First-principles data

L12 Pt3Ag, under uniaxial strain of +0.8% in the [001] direction by rVV10 (remark: without LO-TO splitting) -> top zone-centre optical mode 188 1/cm
rhombohedral ordered AlP0.6Sb0.4 (space group R3m) by PBEsol (remark: without LO-TO splitting) -> top zone-centre optical mode 441 1/cm
MoNi2Al (space group P4/mmm) by r2SCAN (remark: without LO-TO splitting) -> top zone-centre optical mode 336 1/cm
LiScI4 (space group P2/m) by HSE06+D3 (remark: without LO-TO splitting) -> top zone-centre optical mode 285 1/cm
ZrCoZn (space group Cmcm), +1.6% uniaxial strain along [001], other dimensions held by r2SCAN (remark: without LO-TO splitting) -> top zone-centre optical mode 245 1/cm
orthorhombic HfTi2N2 (space group Immm), 10 GPa by PBEsol (remark: without LO-TO splitting) -> top zone-centre optical mode 667 1/cm
Cd2SeTe (space group Pmm2) by PBEsol (remark: without LO-TO splitting) -> top zone-centre optical mode 182 1/cm
orthorhombic YGe3 (space group Cmcm), under uniaxial strain of +1% in the [010] direction by r2SCAN (remark: without LO-TO splitting) -> top zone-centre optical mode 252 1/cm
monoclinic Cu2Ga2SeTe3 (space group C2) by PET-OMat-S (machine-learned potential) (remark: without LO-TO splitting) -> top zone-centre optical mode 207 1/cm
Ag2GeTe2S (space group Cmc21) by PET-OMat-S+D3(BJ) (machine-learned potential) (remark: without LO-TO splitting) -> top zone-centre optical mode 320 1/cm
MgIn2Se4 (space group Fd-3m) by PBEsol (remark: without LO-TO splitting) -> top zone-centre optical mode 256 1/cm
tetragonal Sc3PtNi2 (space group P4/mmm) by PBEsol (remark: without LO-TO splitting) -> top zone-centre optical mode 266 1/cm
tetragonal silicon disulfide (SiS2) (space group P42/nmc) by r2SCAN+D3(BJ) (remark: without LO-TO splitting) -> top zone-centre optical mode 653 1/cm [expt.: SiS2 (bulk chain structure of edge-sharing tetrahedra, Ibam): highest zone-centre phonon 630 cm⁻¹ (Raman)]
orthorhombic ordered In0.2Al0.8P (space group Imm2) by PBEsol (remark: without LO-TO splitting) -> top zone-centre optical mode 446 1/cm
cubic Ta3W5 (space group Im-3m) by PBEsol (remark: without LO-TO splitting) -> top zone-centre optical mode 212 1/cm
monoclinic yttrium niobate (YNbO4) (space group P2/c) by r2SCAN (remark: without LO-TO splitting) -> top zone-centre optical mode 805 1/cm [expt.: YNbO4 (M fergusonite (monoclinic), C2/c): highest zone-centre phonon 815 cm⁻¹ (powder, Raman-active modes only, Raman spectroscopy)]
tetragonal lead diselenide (PbSe2) (space group I4/mcm), 1 GPa by SOGGA (remark: without LO-TO splitting) -> top zone-centre optical mode 265 1/cm
SrRuTeO6 (space group P312), -0.8% uniaxial strain along [0001] by HSE06 (remark: without LO-TO splitting) -> top zone-centre optical mode 696 1/cm
L12 TiPd3, -1% (001) biaxial strain by MEAM (force field) (remark: without LO-TO splitting) -> top zone-centre optical mode 264 1/cm
WC-type ZrSe by PBEsol (remark: without LO-TO splitting) -> top zone-centre optical mode 240 1/cm
MnSeF (space group P3m1), +1.5% shear strain between [11-20] and [1-100] by r2SCAN+rVV10 (remark: without LO-TO splitting) -> top zone-centre optical mode 314 1/cm
Ca2CuNiGe2 (space group P-4m2) by PBEsol (remark: without LO-TO splitting) -> top zone-centre optical mode 229 1/cm
monoclinic Cu3AgIn (space group Cm), 20 GPa by PBEsol (remark: without LO-TO splitting) -> top zone-centre optical mode 256 1/cm
cubic Cs2AuI (space group Fm-3m) by SevenNet-l3i5 (machine-learned potential) (remark: without LO-TO splitting) -> top zone-centre optical mode 54 1/cm
monoclinic nitrosyl chloride (NOCl) (space group P21/c), 4 GPa by PET-MAD-S 1.6+D3(BJ) (machine-learned potential) (remark: without LO-TO splitting) -> top zone-centre optical mode 2044 1/cm
NiPtAg2O4 (space group P2/m), +3% uniaxial strain along [010] by BEEF-vdW (remark: without LO-TO splitting) -> top zone-centre optical mode 604 1/cm
tetragonal BiCuSeO (space group P4/nmm), +1.5% (001) biaxial strain by r2SCAN (remark: without LO-TO splitting) -> top zone-centre optical mode 399 1/cm
CsRbHgTe (space group F-43m) by PBEsol (remark: without LO-TO splitting) -> top zone-centre optical mode 78 1/cm
orthorhombic TaAl2 (space group Cmmm) by PBEsol (remark: without LO-TO splitting) -> top zone-centre optical mode 363 1/cm
orthorhombic ordered W0.5Mo0.5Co (space group Cmmm) by MACE-MPA-0 (machine-learned potential) (remark: without LO-TO splitting) -> top zone-centre optical mode 229 1/cm
monoclinic InSb3P2As2 (space group Cm), lattice fixed to that of InGa3P2As2 by PBEsol (remark: without LO-TO splitting) -> top zone-centre optical mode 231 1/cm
tetragonal LiHg2AlSe4 (space group I-4), +3% (110) biaxial strain by r2SCAN (remark: without LO-TO splitting) -> top zone-centre optical mode 350 1/cm